Simulation summary

GGA-PBEsol predicts that cubic BaSrGe in F-43m, cubic has a volume of 39 Å³/atom.
PET-OMat-S (machine-learned potential) predicts that In3Ga4P4As3 in R3m has a volume of 25 Å³/atom.
SOGGA11 gives orthorhombic LiNi2AsP in Cmcm, orthorhombic a volume of 14 Å³/atom.
r²SCAN gives rhombohedral LaAlO3 in R-3c, rhombohedral (+2.4% (10-10) biaxial strain) a volume of 11 Å³/atom. In experiments on unstrained LaAlO3 (R-3c), the volume is 10.85 Å³/atom (diffraction).